Simulation summary

Compound & Space group & Case & measured & Theory & Theoretical band gap [eV] \\
\hline
CsSb(BO3)2 & R-3 & - & - & hybrid DFT (HSE06) & 5.38 \\
Al$_{2}$SrC$_{2}$ & P-3m1, #164 & - & - & hybrid DFT (HSE06) & 1.13 \\
indium oxyhydroxide & Pmn2$_{1}$, #31 & - & optical gap 3.7 eV (at an unstated temperature, by diffuse reflectance, on a powder) & DD-r2SCANH with spin-orbit coupling & 4.59 \\
K2YSbSe4 & P2/m & - & - & r2SCAN+rVV10 & 1.68 \\
BiLiSe$_{2}$ & P4/mmm, #123 & - & - & r2SCAN+rVV10 & 0.00 \\
Li3B5O9 & P21 & - & - & DFT (r2SCAN) & 8.75 \\
VHgAsO$_{6}$ & P3, #143 & no spin & - & r2SCAN+rVV10 & 1.50 \\
monoclinic ruthenium tetraphosphide & - & start: r²SCAN & band gap 0.38 eV (r, CdP4 type, powder, 300 to 500 K, thermal gap, twice the resistivity activation energy, resistivity vs temperature) & GW (G0W0@r2SCAN) & 1.26 \\
lithium metasilicate & Cmc2$_{1}$, #36 & - & - & G0W0 with spin-orbit coupling & 8.98 \\
Ag$_{2}$CaO$_{4}$ & I4$_{1}$/a, #88 & - & - & hybrid DFT (HSE06) & 2.59 \\
trisodium phosphate & R3c, #161 & - & - & DFT (r2SCAN) & 4.81 \\
AuLiC$_{2}$ & P-6m2, #187 & - & - & hybrid DFT (HSE06) & 2.12 \\